DFT results

M06-SX run on A15 Cr₃Ge, uniaxially strained by +1% along [111] finished: DOS within ~0.2 eV of E_F = 0.403 states/eV per atom
DFT (r2SCAN) run on zinc-blende AsCa finished: DOS within ~0.2 eV of E_F = 3.762 states/eV per atom, mean magnitude of the group velocity on the Fermi surface = 0.765 10⁵ m/s, structural energy difference relative to the P-62m form = 905.0 meV/atom
DFT (r2SCAN) run on CuNa₂S₄Sb (Amm2), +1.5% (001) biaxial strain (remark: doubtful) finished: DOS within ~0.2 eV of E_F = 0.637 states/eV per atom, ΔE vs. the undeformed cell = 1.288 meV/atom
DFT (PBEsol) run on PPtRu (F-43m), +0.5% (110) biaxial strain finished: DOS within ~0.2 eV of E_F = 0.344 states/eV per atom, mean magnitude of the group velocity on the Fermi surface = 8.415 10⁵ m/s, ΔE vs. the undeformed cell = 0.718 meV/atom, average of the two in-plane principal stresses (tension taken as positive) = 1.805 GPa
DFT (PBEsol) run on AsCdP (C2) finished: DOS within ~0.2 eV of E_F = 0.308 states/eV per atom
DFT (LDA) run on BCu₄Ni₂Ti₂ (I4/mmm) finished: DOS within ~0.2 eV of E_F = 1.186 states/eV per atom
hybrid DFT (HSE06) run on BN₃Zn₃ (P4/mmm) finished: DOS within ~0.2 eV of E_F = 0.022 states/eV per atom
MS2 run on Cr (Im-3m), strained +6.75% in shear between [001] and [110] finished: DOS within ~0.2 eV of E_F = 0.611 states/eV per atom, mean magnitude of the group velocity on the Fermi surface = 5.766 10⁵ m/s, ΔE vs. the undeformed cell = 17.91 meV/atom, shear stress = 7.998 GPa
hybrid DFT (HSE06) run on BaSn (P6₃/mmc), keeping the BaBi lattice (remark: doubtful) finished: DOS within ~0.2 eV of E_F = 0.986 states/eV per atom
DFT (PBEsol) run on Cu₂MgZn₆ (C2/m) finished: DOS within ~0.2 eV of E_F = 0.286 states/eV per atom
DFT (PBEsol) run on NiZn2Al (P63/mmc) finished: DOS within ~0.2 eV of E_F = 0.256 states/eV per atom
DFT (r2SCAN) run on CuHf₅Mn₄ (P4/mmm) finished: DOS within ~0.2 eV of E_F = 0.904 states/eV per atom, spin polarization near E_F = -31.08 %, maximum site-projected spin moment = 3.381 μB
vdW-DF run on CoPd (Pmma), +1.5% (001) biaxial strain finished: DOS within ~0.2 eV of E_F = 1.150 states/eV per atom, mean magnitude of the group velocity on the Fermi surface = 2.577 10⁵ m/s, spin polarization near E_F = -78.75 %, maximum site-projected spin moment = 1.872 μB; vs measured: unstrained CoPd (alloy, Fm-3m): ordered moment 2 μB (for Co, neutron diffuse scattering)
SCAN run on CaGeIn₂ (Fm-3m), keeping the Li₂CaGe lattice finished: DOS within ~0.2 eV of E_F = 0.370 states/eV per atom, mean magnitude of the group velocity on the Fermi surface = 10.10 10⁵ m/s
DFT (PBEsol) run on Ti3MoSi4 (Pmmm), +3% biaxial strain in the (001) plane, other dimensions held finished: DOS within ~0.2 eV of E_F = 0.657 states/eV per atom, ΔE vs. the undeformed cell = 22.79 meV/atom, average of the two in-plane principal stresses (tension taken as positive) = 8.327 GPa
optB88-vdW run on Ta2W3Ti2 (R-3m) finished: DOS within ~0.2 eV of E_F = 1.218 states/eV per atom
DFT (PBEsol) run on NiRu₄ (I4/mmm) finished: DOS within ~0.2 eV of E_F = 1.250 states/eV per atom
MS-B86bl run on MnSiSm (P4/nmm) (remark: doubtful) finished: DOS within ~0.2 eV of E_F = 2.151 states/eV per atom, spin polarization near E_F = 75.77 %, maximum site-projected spin moment = 5.515 μB
rSCAN run on MgY2Ag (Fm-3m) finished: DOS within ~0.2 eV of E_F = 0.954 states/eV per atom, mean magnitude of the group velocity on the Fermi surface = 3.321 10⁵ m/s
DFT (PBEsol) run on BiCuInNi₃ (P-6m2) finished: DOS within ~0.2 eV of E_F = 0.484 states/eV per atom
DFT (LDA) run on HfPtS₆V (P312) finished: DOS within ~0.2 eV of E_F = 0.431 states/eV per atom, spin polarization near E_F = 99.82 %, maximum site-projected spin moment = 0.952 μB
r2SCAN+D3(BJ) run on Ga₂Pd₅Sr (Immm), -1.2% (100) biaxial strain finished: DOS within ~0.2 eV of E_F = 0.277 states/eV per atom
vdW-DF-cx run on Co4Ni (Immm), +1% biaxial strain in the (100) plane finished: DOS within ~0.2 eV of E_F = 1.116 states/eV per atom, spin polarization near E_F = -71.81 %, maximum site-projected spin moment = 1.601 μB
WC run on TiMoCN (R3m), on the lattice of ZrMoCN finished: DOS within ~0.2 eV of E_F = 0.465 states/eV per atom, mean magnitude of the group velocity on the Fermi surface = 4.278 10⁵ m/s
MS-PBEl run on ordered Hf₀.₈Zr₀.₂Fe (P4/mmm) finished: DOS within ~0.2 eV of E_F = 0.226 states/eV per atom
optB86b-vdW run on Ag₇Cu₂ (P-31m), at 3 GPa finished: DOS within ~0.2 eV of E_F = 0.238 states/eV per atom
DFT (r2SCAN) run on CoIr2Zn (P4mm) finished: DOS within ~0.2 eV of E_F = 0.795 states/eV per atom, mean magnitude of the group velocity on the Fermi surface = 3.497 10⁵ m/s, spin polarization near E_F = -1.62 %, maximum site-projected spin moment = 1.783 μB
rMS-RPBEl run on Au₃La₂Pd₂ (C2/m), +1.5% (010) biaxial strain finished: DOS within ~0.2 eV of E_F = 0.429 states/eV per atom
LAK run on Ag₄La₅Sn (P4/mmm) finished: DOS within ~0.2 eV of E_F = 0.977 states/eV per atom
DFT (PBEsol) run on ordered Pb₂NBr₀.₅I₀.₅ (R-3m) finished: DOS within ~0.2 eV of E_F = 0.149 states/eV per atom
WC run on Co₂NiTa (I-4m2), strained +1.5% in shear between [100] and [001] finished: DOS within ~0.2 eV of E_F = 0.869 states/eV per atom, mean magnitude of the group velocity on the Fermi surface = 2.245 10⁵ m/s, spin polarization near E_F = -50.88 %, maximum site-projected spin moment = 0.926 μB
hybrid DFT (HSE06) run on Cd₃Se₄Sn (I4/mmm), -3% (001) biaxial strain finished: DOS within ~0.2 eV of E_F = 0.114 states/eV per atom